Computed values

r²SCAN+D3(BJ) predicts that ZrTi4Se10 (P-3m1, no. 164) has a C33 of 36.67 GPa, a C44 of 14.11 GPa and a Hill-averaged Poisson ratio of 0.216. GGA-PBEsol gives Li4Au3Sb (I4/mmm, no. 139) a C33 of 74.54 GPa, a C44 of 43.30 GPa, a Hill-averaged Poisson ratio of 0.290, a polycrystalline P-wave velocity of 3.171 km/s, a polycrystalline shear wave velocity of 1.725 km/s and an elastic Debye temperature θ_D of 229.2 K. GGA-PBEsol gives stolzite (PbWO4) a C33 of 95.48 GPa, a C44 of 23.01 GPa, a Hill-averaged Poisson ratio of 0.348, a polycrystalline P-wave velocity of 3.570 km/s, a polycrystalline shear wave velocity of 1.724 km/s and an elastic Debye temperature θ_D of 234.9 K. DFT-LDA predicts that MgIn2S4 (R-3m, no. 166) has a C33 of 64.52 GPa, a C44 of 13.01 GPa and a Hill-averaged Poisson ratio of 0.315. r²SCAN predicts that Mo2Co5NiAl4 (I4/mmm, no. 139) has a C33 of 282.5 GPa, a C44 of 170.5 GPa, a Hill-averaged Poisson ratio of 0.266, a polycrystalline P-wave velocity of 7.058 km/s, a polycrystalline shear wave velocity of 3.985 km/s and an elastic Debye temperature θ_D of 580.1 K. GGA-PBEsol gives ScTa2Ga4 (I4/mmm, no. 139) (at the lattice parameters of ScV2Ga4) a C33 of 388.4 GPa, a C44 of 111.2 GPa, a Hill-averaged Poisson ratio of 0.278, a polycrystalline P-wave velocity of 5.838 km/s, a polycrystalline shear wave velocity of 3.238 km/s and an elastic Debye temperature θ_D of 435.0 K. GGA-PBEsol predicts that ScAuSn (P-62m) has a C33 of 125.3 GPa, a C44 of 40.24 GPa, a Hill-averaged Poisson ratio of 0.340, a polycrystalline P-wave velocity of 3.970 km/s, a polycrystalline shear wave velocity of 1.953 km/s and an elastic Debye temperature θ_D of 238.0 K. HSE06+D3 predicts that ScSiSe3 (P-31m) has a C33 of 20.19 GPa, a C44 of 4.09 GPa and a Hill-averaged Poisson ratio of 0.245. r²SCAN gives MnIr2Sn4 (R-3m, no. 166) (at the lattice parameters of MnIr2Al4) a C33 of 553.2 GPa, a C44 of 86.29 GPa, a Hill-averaged Poisson ratio of 0.392, a polycrystalline P-wave velocity of 5.959 km/s, a polycrystalline shear wave velocity of 2.509 km/s and an elastic Debye temperature θ_D of 343.2 K. HSE predicts that Mg4Sc5Ni (P4/mmm, no. 123) has a C33 of 64.39 GPa, a C44 of 50.57 GPa, a Hill-averaged Poisson ratio of 0.274, a polycrystalline P-wave velocity of 5.754 km/s, a polycrystalline shear wave velocity of 3.208 km/s and an elastic Debye temperature θ_D of 379.9 K. r²SCAN gives Li2NbVS4 (P-6m2, no. 187) a C33 of 142.4 GPa, a C44 of 50.67 GPa, a Hill-averaged Poisson ratio of 0.208, a polycrystalline P-wave velocity of 6.569 km/s, a polycrystalline shear wave velocity of 3.987 km/s and an elastic Debye temperature θ_D of 528.6 K. GGA-PBEsol gives Hf4ZrRh (P4/mmm, no. 123) a C33 of 144.5 GPa, a C44 of 68.13 GPa, a Hill-averaged Poisson ratio of 0.319, a polycrystalline P-wave velocity of 3.921 km/s, a polycrystalline shear wave velocity of 2.020 km/s and an elastic Debye temperature θ_D of 248.1 K. GGA-PBEsol gives BaPd2Si2 (P4/nmm) a C33 of 85.78 GPa, a C44 of 53.38 GPa, a Hill-averaged Poisson ratio of 0.318, a polycrystalline P-wave velocity of 4.254 km/s, a polycrystalline shear wave velocity of 2.199 km/s and an elastic Debye temperature θ_D of 273.0 K. r²SCAN predicts that Hf2NbGa2 (P4/mbm, no. 127) has a C33 of 204.3 GPa, a C44 of 112.4 GPa, a Hill-averaged Poisson ratio of 0.240, a polycrystalline P-wave velocity of 4.976 km/s, a polycrystalline shear wave velocity of 2.911 km/s and an elastic Debye temperature θ_D of 364.7 K. r²SCAN predicts that BiAgSe2 (P-421m) has a C33 of 35.67 GPa, a C44 of 20.13 GPa, a Hill-averaged Poisson ratio of 0.320, a polycrystalline P-wave velocity of 2.967 km/s, a polycrystalline shear wave velocity of 1.527 km/s and an elastic Debye temperature θ_D of 169.7 K. Experimentally, BiAgSe2 (alloy, Fm-3m) has a longitudinal speed of sound of 2.889 km/s (ultrasonic measurement) and a transverse speed of sound of 1.459 km/s (ultrasonic measurement). HSE gives Mg2Cu2BiSb (P-4m2, no. 115) a C33 of 96.39 GPa, a C44 of 44.27 GPa, a Hill-averaged Poisson ratio of 0.273, a polycrystalline P-wave velocity of 4.062 km/s, a polycrystalline shear wave velocity of 2.270 km/s and an elastic Debye temperature θ_D of 273.7 K. HSE gives RbKNaSb (P-3m1, no. 164) a C33 of 22.94 GPa, a C44 of 8.02 GPa, a Hill-averaged Poisson ratio of 0.230, a polycrystalline P-wave velocity of 3.070 km/s, a polycrystalline shear wave velocity of 1.817 km/s and an elastic Debye temperature θ_D of 175.6 K. GGA-PBEsol predicts that Pd5Cu (P-6m2) has a C33 of 310.5 GPa, a C44 of 36.98 GPa, a Hill-averaged Poisson ratio of 0.377, a polycrystalline P-wave velocity of 4.790 km/s, a polycrystalline shear wave velocity of 2.131 km/s and an elastic Debye temperature θ_D of 296.0 K. r²SCAN gives BeNa2GeO4 (I-4, no. 82) (at the lattice parameters of BeAg2GeO4) a C33 of 87.58 GPa, a C44 of 68.33 GPa, a Hill-averaged Poisson ratio of 0.255, a polycrystalline P-wave velocity of 6.417 km/s, a polycrystalline shear wave velocity of 3.678 km/s and an elastic Debye temperature θ_D of 534.8 K. GGA-PBEsol predicts that Ni6CuAgGa4 (I4/mmm, no. 139) has a C33 of 183.3 GPa, a C44 of 102.7 GPa, a Hill-averaged Poisson ratio of 0.389, a polycrystalline P-wave velocity of 4.981 km/s, a polycrystalline shear wave velocity of 2.124 km/s and an elastic Debye temperature θ_D of 312.5 K. GGA-PBEsol predicts that CdPbP2 (P-4m2) has a C33 of 75.53 GPa, a C44 of 32.92 GPa, a Hill-averaged Poisson ratio of 0.321, a polycrystalline P-wave velocity of 3.841 km/s, a polycrystalline shear wave velocity of 1.974 km/s and an elastic Debye temperature θ_D of 220.7 K. GGA-PBEsol predicts that Cd2ZnSb2 (P3m1, no. 156) has a C33 of 85.94 GPa, a C44 of 17.33 GPa, a Hill-averaged Poisson ratio of 0.373, a polycrystalline P-wave velocity of 3.190 km/s, a polycrystalline shear wave velocity of 1.435 km/s and an elastic Debye temperature θ_D of 164.9 K. HSE gives K2Mg2SbBi (P4mm) a C33 of 34.31 GPa, a C44 of 11.37 GPa, a Hill-averaged Poisson ratio of 0.234, a polycrystalline P-wave velocity of 3.331 km/s, a polycrystalline shear wave velocity of 1.962 km/s and an elastic Debye temperature θ_D of 202.2 K. GGA-PBEsol gives Ni2CuAl3 (P3m1, no. 156) a C33 of 290.6 GPa, a C44 of 60.09 GPa, a Hill-averaged Poisson ratio of 0.319, a polycrystalline P-wave velocity of 6.057 km/s, a polycrystalline shear wave velocity of 3.124 km/s and an elastic Debye temperature θ_D of 445.7 K.